Simulation summary

At the DFT-r2SCAN level, Ag4Al (C2/m) (on the lattice of Ag4In) shows an electron-phonon interaction constant lambda of 0.448 and a mean free path of electrons at 300 K of 12.94 nm. According to HSEsol, Pd₄Eu₂AsP₃ (Amm2) has a magnetic moment of 1.4 μB/atom. According to TPSS, GaIn₂Lu₂N₅ (R-3m) has a harmonic mean of the directional hole effective masses of 0.648 m₀. At the GW (G₀W₀@HSE06) level, AuK₅I₄ (C2/m) shows a calculated Eg of 5.7 eV. At the SCAN level, GaInPt₅ (P4/mmm) (remark: doubtful: it includes the strain energy of another functional's geometry) shows a heat of formation of -0.5 eV/atom. According to DFT-r2SCAN, Zn₃CdSe₃Te (Cm) (uniaxial strain ε = +3% along [001]) has a strain energy of 4.247 meV atom⁻¹ and a uniaxial tensile stress (negative in compression) of 1.783 GPa. According to PET-OMat-S (machine-learned potential), tetragonal SrC2 (I4/mmm) (+0.5% biaxial strain in the (100) plane) has an atomic volume of 19 Å^3/atom. Measurements on unstrained SrC2 (I4/mmm) find a volume of 19.09 Å³/atom (diffraction). According to PET-MAD-S 1.6 (machine-learned potential), Ga₄NAs₂Sb (I-4) has a polycrystalline shear modulus in the Voigt-Reuss-Hill approximation of 44.08 GPa, a Young's modulus (Voigt–Reuss–Hill average) of 110.5 GPa, an elastic tensor component C11 of 118.0 GPa, an elastic tensor component C12 of 53.24 GPa, an elastic tensor component C13 of 54.15 GPa and an elastic tensor component C33 of 112.2 GPa. According to HISS, Al₃Pt₄La (R-3m) (remark: without LO-TO splitting) has a highest phonon wavenumber at q = 0 (without LO–TO splitting) of 372 cm⁻¹. According to DFT-HSE06, NbYS₄ (P2/c) has a lowest zone-centre optic mode frequency (negative when imaginary) of 84.17 cm⁻¹. According to DFT-HSE06, HgPtTi (P4/nmm) (+2.4% shear deformation between [100] and [001]) has a calculated Eg of 0.0 eV. At the DFT-r2SCAN level, BaPdIn (P-6m2) shows a density of states within about 0.2 eV of the Fermi energy of 0.802 states/eV per atom, an average electron speed at the Fermi level of 4.528 10⁵ m/s, a direction-averaged ωp of 4.436 eV, an ωp (basal plane) of 4.819 eV, a c-axis Drude plasma frequency of 3.548 eV and a ρ × λ (directional average) of 15.64 10⁻¹⁶ Ω m². At the DFT-PBEsol level, B6P2AsSb3 (P3m1) (-2.4% biaxial strain in the (10-10) plane) shows an atomic volume of 14 Å^3/atom. At the r2SCAN+D3(BJ) level, LiRb₂CsF₄ (Imm2) shows a harmonic mean of the directional hole effective masses of 3.939 m₀. According to MACE-MPA-0 (machine-learned potential), CuCoLaCa (Amm2) has a polycrystalline shear modulus in the Voigt-Reuss-Hill approximation of 19.02 GPa, a Young's modulus (Voigt–Reuss–Hill average) of 49.65 GPa, a Poisson's ratio (Voigt–Reuss–Hill average) of 0.305, an isotropic aggregate VP of 3.541 km/s, a transverse wave speed cT in a polycrystalline solid of 1.874 km/s and an elastic Debye temperature θD of 218.9 K. According to PET-MAD-S 1.6 (machine-learned potential), Al₃GaLa (I4mm) has a K0 of 78 GPa. According to DFT-PBEsol, WH (P6₃/mmc) (biaxial ε∥ = -3%, (0001) plane) has a lowest zone-centre optic mode frequency (negative when imaginary) of 149.8 cm⁻¹. According to TASK, PtNiBr₆ (R-3) (remark: not the ground state) has an electron effective mass of 1.36 m₀. According to DFT (LDA), B2 GaCo (Pm-3m) has a density of states within about 0.2 eV of the Fermi energy of 0.720 states/eV per atom, an average electron speed at the Fermi level of 2.677 10⁵ m/s, a direction-averaged ωp of 4.297 eV and a ρ × λ (directional average) of 13.41 10⁻¹⁶ Ω m². According to MACE-MPA-0 (machine-learned potential), SnMnF₆ (P-1) (remark: not the ground state; without LO-TO splitting) has a highest phonon wavenumber at q = 0 (without LO–TO splitting) of 591 cm⁻¹. According to DFT (LDA), TeS2 (R-3m) (-1% biaxial strain in the (0001) plane) (remark: without LO-TO splitting) has a highest phonon wavenumber at q = 0 (without LO–TO splitting) of 302 cm⁻¹. At the DFT (LDA) level, LaCuGa2 (R-3m) shows a density of states within about 0.2 eV of the Fermi energy of 0.536 states/eV per atom and an average electron speed at the Fermi level of 4.839 10⁵ m/s. At the DFT-HSE06 level, WMoPtAl (F-43m) shows a heat of formation of -0.2 eV/atom. At the r2SCAN+D3(BJ) level, CuAu₂FrSe₂ (C2/m) (remark: doubtful: it includes the strain energy of another functional's geometry) shows a heat of formation of -0.5 eV/atom.